Simulation summary

PBE predicts that Li2Sn [Fm-3m, No. 225] has an atomic volume of 23.5 A^3/atom.
r²SCAN+rVV10 predicts that CaNi5Sn2 [I4/mcm, No. 140] has a magnetic moment of 0.30 μB per atom.
r²SCAN predicts that RhSi2 [Fm-3m, No. 225] has a compression modulus of 173 GPa.
optB88-vdW predicts that orthorhombic PdSe2 [Pbca] has a calculated band-gap energy of 0.00 eV. In the lab, it shows a band gap of 0.4 eV (distorted pyrite-type orthorhombic).
r²SCAN+U predicts that Li2CoO3 [Fddd, No. 70] has an E_form of -1.68 eV/atom.
r²SCAN predicts that BaRhPdZn3 [P-6m2, No. 187] has a compression modulus of 86 GPa.
PBE gives BaMgSnS4 [I-4] a formation energy ΔEcp relative to the most competing phases of 11 meV per atom.
r²SCAN+rVV10 gives CsNiCrCl6 [Cmc21, No. 36] a density of 3.33 g cm⁻³, a formation energy ΔEcp relative to the most competing phases of 195 meV per atom and a cohesive energy of 3.38 eV/atom.
r²SCAN+rVV10 gives CsRuCu3As2 [Pnma, No. 62] an E_form of -0.20 eV/atom.
r²SCAN gives lithium metagermanate [P21/c, No. 14] a density of 3.48 g cm⁻³ and a cohesive energy of 4.71 eV/atom. Experiment gives Li2GeO3 (orthorhombic, Cmc21) a density of 3.53 g/cm³.
r²SCAN+U gives vanadium monoxide [R-3m, No. 166] an atomic volume of 10.1 A^3/atom. In the lab, VO (Fm-3m) shows a volume of 8.57 Å³/atom (diffraction).
r²SCAN predicts that TcO(SO4)·H2O [P-1, No. 2] has a density of 3.37 g cm⁻³, a formation energy ΔEcp relative to the most competing phases of 15 meV per atom and a cohesive energy of 4.41 eV/atom.
r²SCAN+rVV10 gives cesium hexabromotungstate(IV) [P4/mmm, No. 123] a magnetic moment of 0.00 μB per atom.
r²SCAN+rVV10 predicts that Ca5Pd3Sb2 [R-3m] has a density of 5.34 g cm⁻³, a formation energy ΔEcp relative to the most competing phases of 146 meV per atom, a cohesive energy of 3.81 eV/atom and a DOS at the Fermi level of 0.34 per eV per atom.
r²SCAN predicts that Li2CdGe [R-3m] has a magnetic moment of 0.00 μB per atom.
r²SCAN+rVV10 predicts that MnNi3P [P4/nmm] has a calculated band-gap energy of 0.00 eV.
r²SCAN+rVV10 gives AgInOCl2 [Pmmn, No. 59] a calculated band-gap energy of 0.41 eV.
r²SCAN predicts that Fe2CuGe [F-43m, No. 216] has a density of 8.38 g cm⁻³, a cohesive energy of 4.20 eV/atom and a DOS at the Fermi level of 0.497 per eV per atom.
HSE06 gives InHf2NbO8 [P1, No. 1] a calculated band-gap energy of 4.45 eV.
r²SCANh gives cubic perovskite SrFeO3 [Pm-3m] an atomic volume of 11.2 A^3/atom.
r²SCAN+D3 gives bromine [I41/amd, No. 141] a density of 4.65 g cm⁻³, a formation energy ΔEcp relative to the most competing phases of 230 meV per atom and a DOS at the Fermi level of 0.44 per eV per atom. Experimentally, Br2 (solid, Cmce) has a density of 4.05 g/cm³ (solid).
r²SCAN predicts that Ba2CeO4 [P21/c, No. 14] has a density of 5.98 g cm⁻³, a formation energy ΔEcp relative to the most competing phases of 6 meV per atom and a cohesive energy of 6.02 eV/atom.
rev-vdW-DF2 gives ordered In0.5Ga0.5S [P-6m2, No. 187] a density of 4.25 g cm⁻³.
a learned potential, Reuss's bound at 300 K, on a structure that the potential relaxed and DFT didn't gives Na2Mg3C6Cl8 [P-3m1, No. 164] a Reuss-averaged bulk modulus BR at room temperature (ML potential) of 25.8 GPa.
G₀W₀@r²SCAN, before the exciton gives LiBaP [P-6m2, No. 187] a calculated G0W0 band gap without excitonic effects of 1.52 eV.
r²SCAN predicts that YFe2S2 [P-3m1, No. 164] (remark: the magnetic order is undecided) has a magnetic moment of 0.00 μB per atom.
r²SCAN+rVV10 gives NaH2BCO5 [P-1, No. 2] an E_form of -1.77 eV/atom.
r²SCAN predicts that CePtSi2 [Cmcm] has an E_form of -1.07 eV/atom.
r²SCAN gives Rb3TaS4 [Pnma, No. 62] a r2SCAN electronic dielectric constant of 3.29.
r²SCAN+rVV10 gives Y4Si2Te9 [C2/m, No. 12] a density of 5.11 g cm⁻³, a formation energy ΔEcp relative to the most competing phases of 6 meV per atom and a cohesive energy of 4.46 eV/atom.
HSE06 predicts that Rb2AgFeF6 [Fm-3m, No. 225] has an E_form of -2.52 eV/atom.
r²SCAN gives Ca2O3(BrO3)3 [P1, No. 1] an E_form of -0.69 eV/atom.